Simulation summary

When KPbAs (potassium lead arsenide) (P6_3/mmc) (constrained to the KHgAs lattice) is calculated with DFT (PBEsol), the computed electronic band gap is 0.0 eV. We ran DFT (PBEsol) on ordered GaP0.8As0.2 (R3m) and found that its volume is 21 Å³/atom. When ordered Ga0.75Al0.25As (P3m1) (uniaxially strained by +1.5% along [0001]) is calculated with DFT (PBEsol), the lattice constant a is 4.001 angstrom, the length of lattice vector c is 13.40 angstrom, the crystal density is 4.790 g/cc, the mean nearest-neighbour distance is 2.464 angstrom, the shortest bond length from Al to its first coordination sphere is 2.460 angstrom and the distance from Al to its farthest first-shell neighbor is 2.493 angstrom. We ran RPBE on ordered Cd0.5Mg0.5Te0.875Se0.125 (P3m1) and found that its electron effective mass is 0.13 m0. We ran DFT (LDA) on Fe2Co3Ni3 (P-4m2) (-1% biaxial strain in the (001) plane) and found that its density of electronic states g(E) within roughly 0.2 eV on either side of the Fermi level is 0.896 states/eV per atom, its spin polarization around the Fermi energy is -30.18 %, its maximum spin magnetic moment on a single atom is 2.558 μ_B, its total energy per atom referenced to zero strain is 2.017 meV/atom and its mean biaxial stress (tension positive) is -2.991 GPa. We ran DFT (r2SCAN) on K2AuInCl6 (potassium gold indium chloride) (Fm-3m) and found that its formation enthalpy is -1.4 eV/atom. When post-perovskite Ga2O3 is calculated with DFT (PBE) (remark: doubtful: it includes the strain energy of another functional's geometry), the formation enthalpy is -1.5 eV/atom. When Ga2O3 (C2/m) is measured, the formation enthalpy is -1083.5 kJ/mol (298 K). When Ruddlesden–Popper Li2SrTa2O7 (I4/mmm) is calculated with DFT (r2SCAN) (remark: without LO-TO splitting), the highest phonon wavenumber at q = 0 (without LO–TO splitting) is 789 cm-1. We ran DFT (LDA) on ReWS4 (P-6m2) (on the lattice of TaWS4) and found that its density of electronic states g(E) within roughly 0.2 eV on either side of the Fermi level is 0.548 states/eV per atom, its spin polarization around the Fermi energy is 5.11 % and its maximum spin magnetic moment on a single atom is 0.299 μ_B. We ran DFT (LDA) on YAl3N4 (yttrium aluminum nitride) (Pm-3m) and found that its bulk modulus B0 is 223 GPa. When GaAlSb2 (R3m) (+1% biaxial strain in the (0001) plane) is calculated with PET-MAD-S 1.6 (machine-learned potential), the lowest optical phonon frequency at Γ (imaginary shown as negative) is 45.57 cm-1. When ordered Sn0.2Si0.3Ge0.5 (Imm2) (uniaxially strained by -1.5% along [010]) is calculated with SevenNet-0 (machine-learned potential), the total energy per atom referenced to zero strain is 0.859 meV/atom and the axial stress under uniaxial loading (tensile positive) is -0.748 GPa. We ran PET-MAD-S 1.6 (machine-learned potential) on ordered Ge2.5Si0.5N4 (F-43m) (under biaxial strain of +1% in the (111) plane) and found that its volume is 10 Å³/atom. We ran PBEsol+D3 on Ag3Cu3N2 (P-4m2) (+1.5% uniaxial strain along [110]) and found that its computed direct band gap is 0.458 eV. When NbVN2 (P-6m2) is calculated with rev-vdW-DF2, the density of electronic states g(E) within roughly 0.4 eV on either side of the Fermi level is 0.171 states/eV per atom. When LiGaO2 (lithium gallium oxide) (Pna2_1) is calculated with DFT (r2SCAN), the volume is 11 Å³/atom. In experiments on LiGaO2 (Pna21), the volume is 10.75 Å³/atom (diffraction).